Simulation summary

DFT-HSE06 gives BaSrRuTiO6 [#131] a calculated band gap of 0.00 eV.

DFT-r2SCAN predicts that Fe3RhN [#221] (-1.6% biaxial strain in the (111) plane) has a density of states within about 0.2 eV of the Fermi level of 0.521 states/eV per atom, a spin polarisation near the Fermi level of -73.41 % and a largest spin moment on one atom of 2.927 μB.

DFT-PBEsol predicts that nickel digermanide (NiGe2) [#64] (+1% biaxial strain in the (001) plane) has a volume of 14.9 Å³/atom.

PBE+D3(BJ) predicts that Janus SnSSe has a lowest optical phonon at the zone centre (negative if imaginary) of 142.7 cm⁻¹.

RPBE gives Ge2SeTe [#166] a volume of 25.7 Å³/atom.

SevenNet-0 (machine-learned potential) gives CdSb [Pbca] a volume of 30.4 Å³/atom. Measurements on it find a volume of 28.46 Å³/atom (diffraction).

SCAN gives VNbO4 [#119] (remark: doubtful: it includes the strain energy of another functional's geometry) an energy relative to the Pc structure of 37.58 meV/atom.

DFT-PBE predicts that brookite (titanium dioxide) has a formation energy of -3.01 eV/atom. In experiments on it, the formation enthalpy is -941.8 kJ/mol (brookite, 298 K).

PET-MAD-S 1.6 (machine-learned potential) gives Ta3As5 [Pmmm] (at 4 GPa) a volume of 16.6 Å³/atom.

HSE06@PBE gives a sheet of MoSeTe (+3% uniaxial strain along a shortest lattice vector) (remark: doubtful) an electron affinity of 3.23 eV.

DFT-PBEsol gives Sr2CuBiO6 [Fm-3m] a density of states within about 0.2 eV of the Fermi level of 0.261 states/eV per atom.

PBE+U gives Tl3CoMnO8 [P21/m] a net magnetic moment of 0.01 μB/atom.

PET-MAD-S 1.6 (machine-learned potential) gives SnGe2Si7 [#160] (+0.75% biaxial strain in the (0001) plane) an energy relative to the unstrained cell of 1.234 meV/atom and a mean in-plane stress, positive in tension of 1.215 GPa.

RPBE gives Ta2W3 [#69] (-2% uniaxial strain along [100]) a calculated band gap of 0.00 eV.

PET-MAD-S 1.6 (machine-learned potential) gives Hf2TaC3 [#139] a volume of 11.9 Å³/atom.

DFT-PBE predicts that YScGaN3 [#107] (remark: without LO-TO splitting) has a highest zone-center phonon frequency of 581 cm-1.

DFT-PBE predicts that trigonal lithium hexafluorozirconate has a static dielectric constant of 10.3.

SCAN predicts that WNb3 [#51] has a density of states within about 0.2 eV of the Fermi level of 1.019 states/eV per atom.

DFT-r2SCAN predicts that SnGe4Te5 [#8] (+2.4% biaxial strain in the (001) plane, other dimensions held) has a mean distance to the nearest neighbour of 2.866 Å, a shortest distance from Te to its first shell of neighbours of 2.828 Å and a longest distance from Te to its first shell of neighbours of 3.478 Å.

SevenNet-0 (machine-learned potential) gives Nb2CoInS2 [#6] (+3% biaxial strain in the (001) plane, other dimensions held) an energy relative to the unstrained cell of 24.66 meV/atom and a mean in-plane stress, positive in tension of 6.921 GPa.

SevenNet-l3i5 (machine-learned potential) predicts that GaSi2VO8 [#119] has an elastic constant C44 of 51.97 GPa, a Poisson's ratio (Hill average) of 0.350, a longitudinal speed of sound in a polycrystal of 8.554 km/s, a transverse speed of sound in a polycrystal of 4.107 km/s and an elastic Debye temperature of 642.6 K.

SevenNet-l3i5 (machine-learned potential) predicts that PdPtGaAl [#99] (remark: doubtful: it relaxed to a cell whose proportions differ from the given one's by over 8%) has a formation energy of -0.76 eV/atom.

MACE-MPA-0+D3(BJ) (machine-learned potential) gives LuSi2TaO8 [#82] (+1.2% biaxial strain in the (001) plane) a volume of 9.9 Å³/atom.

DFT-PBEsol predicts that Cu3Au-type VIr3 (on the lattice of VPt3) has a density of states within about 0.2 eV of the Fermi level of 0.601 states/eV per atom, a mean Fermi velocity of 4.420 10⁵ m/s, a Drude plasma energy (mean over directions) of 5.255 eV and a resistivity times mean free path, ρλ (mean over directions) of 10.90 10⁻¹⁶ Ω m².